Simulation summary

1. HfTa2C3 (Immm), +0.75% biaxial strain in the (001) plane: PBEsol computed energy gap 0.0 eV
2. orthorhombic La2Ti2O7 (Cmc2_1, #36), under +1.2% shear between [010] and [100]: LDA (remark: doubtful) directional harmonic mean hole mass ⟨1/m_h*⟩⁻¹ 3.886 m₀
3. rhombohedral YScB2O6 (R-3, #148), +1% isotropic strain within the (0001) plane: LDA directional harmonic mean hole mass ⟨1/m_h*⟩⁻¹ 1.556 m₀, strain energy 1.999 meV/atom, direction-averaged in-plane stress σ_ip (positive for tension) 3.056 GPa
4. monoclinic TaNb4C5 (C2/m, #12): PBEsol mean atomic volume 11 Å^3/atom
5. Sb2Te3, sheet, +0.8% uniaxial strain along a shortest lattice vector: HSE06@PBE computed energy gap 1.0 eV
6. rhombohedral Sc2InAl2N5 (R-3m, #166): PBEsol conduction-band effective mass 0.53 m₀
7. MgCdZn2O4 (Pm), +1% uniaxial strain along [001]: MACE-MPA-0 (machine-learned potential) mean atomic volume 13 Å^3/atom
8. InGaSb2 (Pmn21): LAK conduction-band effective mass 0.02 m₀ [experiment: Ga0.5In0.5Sb (alloy, F-43m): electron mass 0.065 m_e (polycrystal, 1.2e+19 carriers per cm³, 300 K, n-type, infrared reflectivity)]
9. NbRe2 (I4/mmm): PBE K_0 293 GPa
10. β-Y2Si2O7, under biaxial strain of +3% in the (001) plane, other dimensions fixed: PBEsol conduction-band effective mass 0.52 m₀
11. tetragonal TiCo2Al (P4/mmm, #123): rSCAN magnetization M 0.3 μB/atom [experiment: TiCo2Al (Fm-3m): saturation moment per atom 0.177 μB (at 4.2 or 5 K)]
12. ferberite (FeWO4) (P2/c, #13): r2SCAN magnetization M 0.7 μB/atom
13. magnesite (MgCO3): PBEsol lowest zone-center optical phonon frequency (negative if imaginary) 213.2 cm⁻¹
14. orthorhombic MnCoNi2 (Pmmm, #47): AM05 (remark: doubtful: it includes the strain energy of another functional's geometry) E_f 0.0 eV atom⁻¹
15. monoclinic InBPAs (Pm, #6): PBEsol density ρ 5.122 g/cm³, nearest-neighbor distance averaged over all atoms 2.192 angstrom, unit-cell parameter a 6.724 angstrom, b 3.641 angstrom, lattice parameter c 6.729 angstrom, interaxial angle β in the conventional cell 114.3 degrees
16. orthorhombic Pb2HfTiO6 (Pmm2, #25), +1% isotropic strain within the (100) plane: PBEsol computed minimum vertical band gap 2.312 eV
17. Ta2O5 (Cmmm), -1.5% uniaxial strain along [100]: PBE directional harmonic mean hole mass ⟨1/m_h*⟩⁻¹ 2.257 m₀, strain energy 2.596 meV/atom, axial stress under uniaxial loading (tensile positive) -3.733 GPa
18. monoclinic Li6Hf2O7 (C2/c, #15): PBE unit-cell parameter a 10.43 angstrom, b 5.980 angstrom, lattice parameter c 10.18 angstrom, density ρ 5.431 g/cm³, nearest-neighbor distance averaged over all atoms 2.007 angstrom, interaxial angle β in the conventional cell 100.4 degrees [experiment: a = 10.416, b = 5.968, c = 10.159 Å (powder X-ray diffraction, on the paper's own axes)]
19. rhombohedral LaLuAl2O6 (R32, #155): PBE (remark: without LO-TO splitting) highest Γ-point phonon frequency 732 cm⁻¹
20. orthorhombic Mo2PtAg (Pmm2, #25), uniaxial [001] strain of +1%: PET-OMAD-S (machine-learned potential) mean atomic volume 15 Å^3/atom
21. Mn2Al2PbSi (P4mm): MACE-MPA-0 (machine-learned potential) G_Hill 43.69 GPa, Young's modulus (Voigt–Reuss–Hill average) 110.9 GPa, elastic modulus C11 142.4 GPa, elastic modulus C12 27.43 GPa, elastic modulus C13 53.03 GPa, elastic modulus C33 180.2 GPa
22. cubic AlSb (Pa-3, #205): PBEsol density ρ 4.676 g/cm³, nearest-neighbor distance averaged over all atoms 2.645 angstrom, unit-cell parameter a 7.504 angstrom, minimum distance from Al to any other atom 2.645 angstrom [experiment: AlSb (F-43m): density 4.26 g/cm³ (300 K)]
23. hexagonal TiSiC2 (P6_3mc, #186): PBEsol elastic modulus C13 128.9 GPa, elastic modulus C33 246.0 GPa, elastic modulus C44 53.94 GPa, Poisson's ratio from the Hill-averaged bulk and shear moduli 0.320, speed of sound (longitudinal, polycrystalline) 8.953 km/s, transverse sound velocity v_t of the polycrystalline aggregate 4.603 km/s
24. trigonal PdAgCuBi (P3m1, #156): PBEsol (remark: doubtful) average Fermi velocity 7.408 10⁵ m/s
25. AlB3N4 (P-6m2), at 4 GPa: HSE06 computed minimum vertical band gap 3.405 eV
26. monoclinic Ni3Ag3Bi2 (Pm, #6), lattice parameters set to Ni3Ag3Sn2 values: PBEsol nearest-neighbor distance averaged over all atoms 2.592 angstrom, average nearest-neighbor distance at the 11-coordinate Bi site 2.794 angstrom
27. orthorhombic Hf3Nb4 (Fmm2, #42), uniaxial [010] strain of -1.5%: PBE longest center-to-vertex distance in the Nb coordination polyhedron 3.449 angstrom, mean strain normal to the load axis 0.552 %
28. zinc-blende GaAs (F-43m): vdW-DF-cx mean atomic volume 24 Å^3/atom [experiment: volume 22.59 Å³/atom (diffraction)]
29. Cd2ZnS3 (Imm2), at 3 GPa: PBE (remark: without LO-TO splitting) highest Γ-point phonon frequency 321 cm⁻¹
30. PtNi3 (C2/m): SevenNet-0 (machine-learned potential) mean atomic volume 12 Å^3/atom
31. orthorhombic CsBaCrO3 (Cmce, #64): PBE+U unit-cell parameter a 6.047 angstrom, b 12.02 angstrom, lattice parameter c 13.30 angstrom
32. Sb2Sc5N7 (I-4m2): PBEsol E_f -0.9 eV atom⁻¹